Calculated properties

Q: What does r2SCAN+U give for Li8Mn3Si4O15 in Cmc21?
A: The theoretical band gap is 2.41 eV.

Task: estimate the hybrid DFT (HSE06) result for MnGeO4 in P2/c.
Answer: theoretical band gap 2.96 eV

Task: estimate the r2SCANh result for PrY2H6 in Immm (remark: 4f levels left out).
Answer: theoretical band gap 0.00 eV

Task: estimate the DFT (r2SCAN) result for GeIrO3 in Pmn2_1.
Answer: theoretical band gap 0.00 eV

Q: What does r2SCAN+rVV10 give for AgCu2SbO4 in Pm?
A: The theoretical band gap is 0.00 eV.

Q: What does hybrid DFT (HSE06) give for TcAs4 in C2/c?
A: The theoretical band gap is 0.93 eV.

Task: estimate the hybrid DFT (HSE06) result for Sc3RhO6 in Ia-3.
Answer: theoretical band gap 3.13 eV

Task: estimate the r2SCAN+rVV10 result for PtCu2P2 in P-1.
Answer: theoretical band gap 0.00 eV

Task: estimate the hybrid DFT (HSE06) result for Cr2Se2S in Pbcn.
Answer: theoretical band gap 0.88 eV

Q: What does r2SCAN+rVV10 give for NbVO4F2 in P1?
A: The theoretical band gap is 2.44 eV.

Task: estimate the DFT (r2SCAN) result for Sr7P2O4 in I4/mmm.
Answer: theoretical band gap 2.16 eV

Task: estimate the hybrid DFT (HSE06) result for (O2)Te16O32F30 in P1.
Answer: theoretical band gap 2.78 eV

Q: What does DFT (r2SCAN) give for MnNb2MoN2 in P4mm?
A: The theoretical band gap is 0.00 eV.

Task: estimate the hybrid DFT (HSE06) result for Mn(SCN)2 in C2/m.
Answer: theoretical band gap 3.70 eV
When it is measured, the band gap is 4.2 eV (powder, diffuse reflectance).

Task: estimate the hybrid DFT (HSE06) result for Al(N3)3 in I-4.
Answer: theoretical band gap 4.12 eV

Q: What does hybrid DFT (HSE06) give for Na4Li2Co2O5 in P42/mnm?
A: The theoretical band gap is 3.25 eV.